Q: What does DFT (r2SCAN) give for AgZn₂GaSe₄ [I4̄2m]?
A: The lattice thermal conductivity along a at 300 K by the Boltzmann equation in r2SCAN is 3.22 W/(m K), the lattice thermal conductivity along b at 300 K by the Boltzmann equation in r2SCAN is 3.22 W/(m K), the lattice thermal conductivity along c at 300 K by the Boltzmann equation in r2SCAN is 3.09 W/(m K), the free path beyond which half of the heat is carried at 300 K by the Boltzmann equation in r2SCAN is 72.9 nm, the mean lattice thermal conductivity with one isotope of each element at 300 K by the Boltzmann equation in r2SCAN is 3.22 W/(m K) and the share of the heat-carrying phonons' scattering that is by four-phonon collisions at 300 K by the Boltzmann equation in r2SCAN is 19.8 %.

Q: What does DFT (r2SCAN) give for WFeSi [F-43m]?
A: The lattice thermal conductivity along a at 300 K by the Boltzmann equation in r2SCAN is 37.99 W/(m K), the lattice thermal conductivity along b at 300 K by the Boltzmann equation in r2SCAN is 37.99 W/(m K), the lattice thermal conductivity along c at 300 K by the Boltzmann equation in r2SCAN is 37.99 W/(m K), the free path beyond which half of the heat is carried at 300 K by the Boltzmann equation in r2SCAN is 155.6 nm, the mean lattice thermal conductivity with one isotope of each element at 300 K by the Boltzmann equation in r2SCAN is 39.11 W/(m K) and the share of the heat-carrying phonons' scattering that is by four-phonon collisions at 300 K by the Boltzmann equation in r2SCAN is 1.5 %.

Q: What does DFT (r2SCAN) give for Cu₂Al₂Te₃S [C2]?
A: The lattice thermal conductivity along a at 300 K by the Boltzmann equation in r2SCAN is 7.54 W/(m K), the lattice thermal conductivity along b at 300 K by the Boltzmann equation in r2SCAN is 6.27 W/(m K), the lattice thermal conductivity along c at 300 K by the Boltzmann equation in r2SCAN is 6.99 W/(m K), the free path beyond which half of the heat is carried at 300 K by the Boltzmann equation in r2SCAN is 168.1 nm, the mean lattice thermal conductivity with one isotope of each element at 300 K by the Boltzmann equation in r2SCAN is 7.07 W/(m K) and the share of the heat-carrying phonons' scattering that is by four-phonon collisions at 300 K by the Boltzmann equation in r2SCAN is 11.8 %.

Task: estimate the DFT (r2SCAN) result for MgCdZn2Te4 [I-42m].
Answer: lattice thermal conductivity along a at 300 K by the Boltzmann equation in r2SCAN 6.64 W/(m K), lattice thermal conductivity along b at 300 K by the Boltzmann equation in r2SCAN 6.64 W/(m K), lattice thermal conductivity along c at 300 K by the Boltzmann equation in r2SCAN 6.18 W/(m K), free path beyond which half of the heat is carried at 300 K by the Boltzmann equation in r2SCAN 171.9 nm, mean lattice thermal conductivity with one isotope of each element at 300 K by the Boltzmann equation in r2SCAN 6.64 W/(m K) and share of the heat-carrying phonons' scattering that is by four-phonon collisions at 300 K by the Boltzmann equation in r2SCAN 18.0 %

Task: estimate the DFT (r2SCAN) result for ZnPt3O6 [Cmmm].
Answer: lattice thermal conductivity along a at 300 K by the Boltzmann equation in r2SCAN 21.76 W/(m K), lattice thermal conductivity along b at 300 K by the Boltzmann equation in r2SCAN 16.53 W/(m K), lattice thermal conductivity along c at 300 K by the Boltzmann equation in r2SCAN 27.67 W/(m K), free path beyond which half of the heat is carried at 300 K by the Boltzmann equation in r2SCAN 112.2 nm, mean lattice thermal conductivity with one isotope of each element at 300 K by the Boltzmann equation in r2SCAN 22.34 W/(m K) and share of the heat-carrying phonons' scattering that is by four-phonon collisions at 300 K by the Boltzmann equation in r2SCAN 11.6 %

Q: What does r²SCAN+rVV10 give for Ba₂TeCl₂ [P3̄m1]?
A: The lattice thermal conductivity along a at 300 K by the Boltzmann equation in r2SCAN is 3.15 W/(m K), the lattice thermal conductivity along b at 300 K by the Boltzmann equation in r2SCAN is 3.15 W/(m K), the lattice thermal conductivity along c at 300 K by the Boltzmann equation in r2SCAN is 3.43 W/(m K), the free path beyond which half of the heat is carried at 300 K by the Boltzmann equation in r2SCAN is 24.9 nm, the mean lattice thermal conductivity with one isotope of each element at 300 K by the Boltzmann equation in r2SCAN is 3.28 W/(m K) and the share of the heat-carrying phonons' scattering that is by four-phonon collisions at 300 K by the Boltzmann equation in r2SCAN is 9.7 %.

Q: What does DFT (r2SCAN) give for Rb₂SiS₃ [C2/m]?
A: The lattice thermal conductivity along a at 300 K by the Boltzmann equation in r2SCAN is 0.60 W/(m K), the lattice thermal conductivity along b at 300 K by the Boltzmann equation in r2SCAN is 0.74 W/(m K), the lattice thermal conductivity along c at 300 K by the Boltzmann equation in r2SCAN is 0.53 W/(m K), the free path beyond which half of the heat is carried at 300 K by the Boltzmann equation in r2SCAN is 7.6 nm, the mean lattice thermal conductivity with one isotope of each element at 300 K by the Boltzmann equation in r2SCAN is 0.64 W/(m K) and the share of the heat-carrying phonons' scattering that is by four-phonon collisions at 300 K by the Boltzmann equation in r2SCAN is 25.2 %.

Q: What does DFT (r2SCAN) give for MgCd4S5 [I-4]?
A: The lattice thermal conductivity along a at 300 K by the Boltzmann equation in r2SCAN is 8.31 W/(m K), the lattice thermal conductivity along b at 300 K by the Boltzmann equation in r2SCAN is 8.31 W/(m K), the lattice thermal conductivity along c at 300 K by the Boltzmann equation in r2SCAN is 6.84 W/(m K), the free path beyond which half of the heat is carried at 300 K by the Boltzmann equation in r2SCAN is 228.2 nm, the mean lattice thermal conductivity with one isotope of each element at 300 K by the Boltzmann equation in r2SCAN is 7.99 W/(m K) and the share of the heat-carrying phonons' scattering that is by four-phonon collisions at 300 K by the Boltzmann equation in r2SCAN is 19.0 %.

Task: estimate the DFT (r2SCAN) result for BaAuO₂ [C2/m].
Answer: lattice thermal conductivity along a at 300 K by the Boltzmann equation in r2SCAN 5.17 W/(m K), lattice thermal conductivity along b at 300 K by the Boltzmann equation in r2SCAN 2.57 W/(m K), lattice thermal conductivity along c at 300 K by the Boltzmann equation in r2SCAN 2.78 W/(m K), free path beyond which half of the heat is carried at 300 K by the Boltzmann equation in r2SCAN 12.9 nm, mean lattice thermal conductivity with one isotope of each element at 300 K by the Boltzmann equation in r2SCAN 3.52 W/(m K) and share of the heat-carrying phonons' scattering that is by four-phonon collisions at 300 K by the Boltzmann equation in r2SCAN 9.6 %

Q: What does DFT (r2SCAN) give for chalcopyrite BeSiAs₂?
A: The lattice thermal conductivity along a at 300 K by the Boltzmann equation in r2SCAN is 123.08 W/(m K), the lattice thermal conductivity along b at 300 K by the Boltzmann equation in r2SCAN is 123.08 W/(m K), the lattice thermal conductivity along c at 300 K by the Boltzmann equation in r2SCAN is 124.66 W/(m K), the free path beyond which half of the heat is carried at 300 K by the Boltzmann equation in r2SCAN is 383.6 nm, the mean lattice thermal conductivity with one isotope of each element at 300 K by the Boltzmann equation in r2SCAN is 124.80 W/(m K) and the share of the heat-carrying phonons' scattering that is by four-phonon collisions in r2SCAN at 300 K is 14.09 %.

Q: What does r²SCAN+D4 give for gallium monosulfide [R3̄m]?
A: The lattice thermal conductivity along a at 300 K by the Boltzmann equation in r2SCAN is 34.03 W/(m K), the lattice thermal conductivity along b at 300 K by the Boltzmann equation in r2SCAN is 34.03 W/(m K), the lattice thermal conductivity along c at 300 K by the Boltzmann equation in r2SCAN is 2.73 W/(m K), the share of the heat-carrying phonons' scattering that is by four-phonon collisions at 300 K by the Boltzmann equation in r2SCAN is 9.7 %, the free path beyond which half of the heat is carried at 300 K by the Boltzmann equation in r2SCAN is 102.8 nm and the mean lattice thermal conductivity with one isotope of each element at 300 K by the Boltzmann equation in r2SCAN is 24.81 W/(m K).
Experiment gives GaS (P63/mmc) a thermal conductivity of 10 W/(m K) (single crystal, in the basal plane, 295 K, steady-state heat flow).

Task: estimate the DFT (r2SCAN) result for CaGa2S4 [Cccm].
Answer: lattice thermal conductivity along a at 300 K by the Boltzmann equation in r2SCAN 5.44 W/(m K), lattice thermal conductivity along b at 300 K by the Boltzmann equation in r2SCAN 1.95 W/(m K), lattice thermal conductivity along c at 300 K by the Boltzmann equation in r2SCAN 1.89 W/(m K), free path beyond which half of the heat is carried at 300 K by the Boltzmann equation in r2SCAN 20.1 nm, mean lattice thermal conductivity with one isotope of each element at 300 K by the Boltzmann equation in r2SCAN 3.12 W/(m K) and share of the heat-carrying phonons' scattering that is by four-phonon collisions at 300 K by the Boltzmann equation in r2SCAN 8.0 %

Task: estimate the r²SCAN+rVV10 result for Cd5Te4S [R3m].
Answer: lattice thermal conductivity along a at 300 K by the Boltzmann equation in r2SCAN 3.23 W/(m K), lattice thermal conductivity along b at 300 K by the Boltzmann equation in r2SCAN 3.23 W/(m K), lattice thermal conductivity along c at 300 K by the Boltzmann equation in r2SCAN 2.91 W/(m K), free path beyond which half of the heat is carried at 300 K by the Boltzmann equation in r2SCAN 109.4 nm, mean lattice thermal conductivity with one isotope of each element at 300 K by the Boltzmann equation in r2SCAN 3.16 W/(m K) and share of the heat-carrying phonons' scattering that is by four-phonon collisions at 300 K by the Boltzmann equation in r2SCAN 33.6 %

Q: What does DFT (r2SCAN) give for Cu₂CdSnSe₂S₂ [C2]?
A: The lattice thermal conductivity along a at 300 K by the Boltzmann equation in r2SCAN is 4.14 W/(m K), the lattice thermal conductivity along b at 300 K by the Boltzmann equation in r2SCAN is 4.23 W/(m K), the lattice thermal conductivity along c at 300 K by the Boltzmann equation in r2SCAN is 4.58 W/(m K), the free path beyond which half of the heat is carried at 300 K by the Boltzmann equation in r2SCAN is 153.5 nm, the mean lattice thermal conductivity with one isotope of each element at 300 K by the Boltzmann equation in r2SCAN is 4.29 W/(m K) and the share of the heat-carrying phonons' scattering that is by four-phonon collisions at 300 K by the Boltzmann equation in r2SCAN is 17.3 %.

Q: What does r²SCAN+rVV10 give for AgBe2GaTe4 [I-42m]?
A: The lattice thermal conductivity along a at 300 K by the Boltzmann equation in r2SCAN is 7.60 W/(m K), the lattice thermal conductivity along b at 300 K by the Boltzmann equation in r2SCAN is 7.60 W/(m K), the lattice thermal conductivity along c at 300 K by the Boltzmann equation in r2SCAN is 6.02 W/(m K), the free path beyond which half of the heat is carried at 300 K by the Boltzmann equation in r2SCAN is 117.1 nm, the mean lattice thermal conductivity with one isotope of each element at 300 K by the Boltzmann equation in r2SCAN is 7.26 W/(m K) and the share of the heat-carrying phonons' scattering that is by four-phonon collisions at 300 K by the Boltzmann equation in r2SCAN is 15.1 %.

Q: What does r²SCAN+rVV10 give for tetradymite (Bi₂Te₂S)?
A: The lattice thermal conductivity along a at 300 K by the Boltzmann equation in r2SCAN is 2.73 W/(m K), the lattice thermal conductivity along b at 300 K by the Boltzmann equation in r2SCAN is 2.73 W/(m K), the lattice thermal conductivity along c at 300 K by the Boltzmann equation in r2SCAN is 0.78 W/(m K), the free path beyond which half of the heat is carried at 300 K by the Boltzmann equation in r2SCAN is 33.1 nm, the mean lattice thermal conductivity with one isotope of each element at 300 K by the Boltzmann equation in r2SCAN is 2.09 W/(m K) and the share of the heat-carrying phonons' scattering that is by four-phonon collisions at 300 K by the Boltzmann equation in r2SCAN is 10.5 %.

Q: What does r²SCAN+rVV10 give for 1T-SnSe2 [P-3m1]?
A: The lattice thermal conductivity along a at 300 K by the Boltzmann equation in r2SCAN is 9.73 W/(m K), the lattice thermal conductivity along b at 300 K by the Boltzmann equation in r2SCAN is 9.73 W/(m K), the lattice thermal conductivity along c at 300 K by the Boltzmann equation in r2SCAN is 1.53 W/(m K), the free path beyond which half of the heat is carried at 300 K by the Boltzmann equation in r2SCAN is 31.7 nm, the mean lattice thermal conductivity with one isotope of each element at 300 K by the Boltzmann equation in r2SCAN is 7.13 W/(m K) and the share of the heat-carrying phonons' scattering that is by four-phonon collisions at 300 K by the Boltzmann equation in r2SCAN is 5.0 %.
In experiments on it, the thermal conductivity is 6.9 W/(m K) (single crystal, in the basal plane, 300 K, laser flash) and the thermal conductivity is 0.9 W/(m K) (single crystal, along c, 300 K, laser flash).

Task: estimate the DFT (r2SCAN) result for Ba3Sc2O6 [I4/mmm].
Answer: lattice thermal conductivity along a at 300 K by the Boltzmann equation in r2SCAN 5.03 W/(m K), lattice thermal conductivity along b at 300 K by the Boltzmann equation in r2SCAN 5.03 W/(m K), lattice thermal conductivity along c at 300 K by the Boltzmann equation in r2SCAN 3.24 W/(m K), free path beyond which half of the heat is carried at 300 K by the Boltzmann equation in r2SCAN 16.9 nm, mean lattice thermal conductivity with one isotope of each element at 300 K by the Boltzmann equation in r2SCAN 4.44 W/(m K) and share of the heat-carrying phonons' scattering that is by four-phonon collisions at 300 K by the Boltzmann equation in r2SCAN 9.9 %

Task: estimate the DFT (r2SCAN) result for Mn₃FeS₆ [R3̄] (remark: without scattering by electrons or spins; metallic, and in good metals electrons carry most of the heat; the lattice part leaves out scattering by electrons, so may be too high).
Answer: lattice thermal conductivity along a at 300 K by the Boltzmann equation in r2SCAN 2.36 W/(m K), lattice thermal conductivity along b at 300 K by the Boltzmann equation in r2SCAN 2.36 W/(m K), lattice thermal conductivity along c at 300 K by the Boltzmann equation in r2SCAN 1.63 W/(m K), mean lattice thermal conductivity with one isotope of each element at 300 K by the Boltzmann equation in r2SCAN 2.12 W/(m K) and lattice thermal conductivity in its best direction at 300 K by the Boltzmann equation in r2SCAN 2.36 W/(m K)

Task: estimate the DFT (r2SCAN) result for Li5AlO4 [Pmmn].
Answer: lattice thermal conductivity along a at 300 K by the Boltzmann equation in r2SCAN 10.37 W/(m K), lattice thermal conductivity along b at 300 K by the Boltzmann equation in r2SCAN 7.69 W/(m K), lattice thermal conductivity along c at 300 K by the Boltzmann equation in r2SCAN 9.12 W/(m K), free path beyond which half of the heat is carried at 300 K by the Boltzmann equation in r2SCAN 25.3 nm, mean lattice thermal conductivity with one isotope of each element at 300 K by the Boltzmann equation in r2SCAN 9.14 W/(m K) and share of the heat-carrying phonons' scattering that is by four-phonon collisions at 300 K by the Boltzmann equation in r2SCAN 5.5 %

Q: What does DFT (r2SCAN) give for chalcopyrite CuGaTe2 [I-42d]?
A: The lattice thermal conductivity along a at 300 K by the Boltzmann equation in r2SCAN is 11.82 W/(m K), the lattice thermal conductivity along b at 300 K by the Boltzmann equation in r2SCAN is 11.82 W/(m K), the lattice thermal conductivity along c at 300 K by the Boltzmann equation in r2SCAN is 11.86 W/(m K), the free path beyond which half of the heat is carried at 300 K by the Boltzmann equation in r2SCAN is 170.9 nm, the mean lattice thermal conductivity with one isotope of each element at 300 K by the Boltzmann equation in r2SCAN is 12.07 W/(m K) and the share of the heat-carrying phonons' scattering that is by four-phonon collisions at 300 K by the Boltzmann equation in r2SCAN is 14.9 %.
In the lab, CuGaTe2 (I-42d) shows a thermal conductivity of 6.7 W/(m K) (300 K, less the electrons' part, lattice part).

Task: estimate the DFT (r2SCAN) result for Ba₃Cr₂S₆ [R3̄c] (remark: without scattering by spins).
Answer: lattice thermal conductivity along a at 300 K by the Boltzmann equation in r2SCAN 1.77 W/(m K), lattice thermal conductivity along b at 300 K by the Boltzmann equation in r2SCAN 1.77 W/(m K), lattice thermal conductivity along c at 300 K by the Boltzmann equation in r2SCAN 2.91 W/(m K), mean lattice thermal conductivity with one isotope of each element at 300 K by the Boltzmann equation in r2SCAN 2.16 W/(m K) and lattice thermal conductivity in its best direction at 300 K by the Boltzmann equation in r2SCAN 2.91 W/(m K)

Task: estimate the r²SCAN+rVV10 result for Pb₃SnTe₄ [R3m].
Answer: lattice thermal conductivity along a at 300 K by the Boltzmann equation in r2SCAN 1.58 W/(m K), lattice thermal conductivity along b at 300 K by the Boltzmann equation in r2SCAN 1.58 W/(m K), lattice thermal conductivity along c at 300 K by the Boltzmann equation in r2SCAN 1.56 W/(m K), free path beyond which half of the heat is carried at 300 K by the Boltzmann equation in r2SCAN 4.9 nm, mean lattice thermal conductivity with one isotope of each element at 300 K by the Boltzmann equation in r2SCAN 1.58 W/(m K) and share of the heat-carrying phonons' scattering that is by four-phonon collisions at 300 K by the Boltzmann equation in r2SCAN 20.7 %

Q: What does r²SCAN+rVV10 give for MgCdGe₂P₄ [I4̄]?
A: The lattice thermal conductivity along a at 300 K by the Boltzmann equation in r2SCAN is 13.90 W/(m K), the lattice thermal conductivity along b at 300 K by the Boltzmann equation in r2SCAN is 13.90 W/(m K), the lattice thermal conductivity along c at 300 K by the Boltzmann equation in r2SCAN is 12.83 W/(m K), the free path beyond which half of the heat is carried at 300 K by the Boltzmann equation in r2SCAN is 291.1 nm, the mean lattice thermal conductivity with one isotope of each element at 300 K by the Boltzmann equation in r2SCAN is 14.21 W/(m K) and the share of the heat-carrying phonons' scattering that is by four-phonon collisions at 300 K by the Boltzmann equation in r2SCAN is 9.0 %.